First-principles data

According to TPSS, Mn2PCl [P3m1] (collinear AFM, moments changing sign from one (0001) plane to the next) (remark: doubtful: it includes the strain energy of another functional's geometry) has an E − EFM (FM-initialized reference) of 103.2 meV per Mn atom. According to rSCAN, a sheet of HfSSe (remark: without LO-TO splitting) has a highest optical phonon frequency at Γ of 314 1/cm. According to MACE-MPA-0 (machine-learned potential), CeTh2O6 [Immm] (-0.8% [001] uniaxial strain) has a strain energy of 0.550 meV/atom and a stress along the uniaxial loading direction (positive for tension) of -1.542 GPa. According to PBE+D3(BJ), MoVS2Se2 [P3m1] (-0.75% equibiaxial strain in (0001)) has a cell parameter a of 3.190 Å, a lattice parameter c of 12.17 Å, a density ρ of 5.712 g/cm3, a mean nearest-neighbour (NN) spacing of 2.410 Å, a shortest V–X distance (X in the first shell) of 2.332 Å and a longest V–neighbour distance in the first coordination sphere of 2.481 Å. At the vdW-DF-cx level, ordered K0.5Na0.5F [R-3m] (+4.5% shear, axes [11-20] and [0001]) shows a calculated smallest direct gap of 6.158 eV. At the PBE0@PBE level, Hf2SnBaO6 [Pmm2] shows a calculated smallest direct gap of 4.936 eV. Experimentally, RuTe2 (Pa-3) has a volume of 21.75 Å³/atom (diffraction). At the AM05 level, cubic RuTe2 shows a volume per atom of 22.0 Å3/atom. According to PBE+D3(BJ), ordered BiTe0.5Se0.5 [P3m1] has a volume per atom of 31.3 Å3/atom.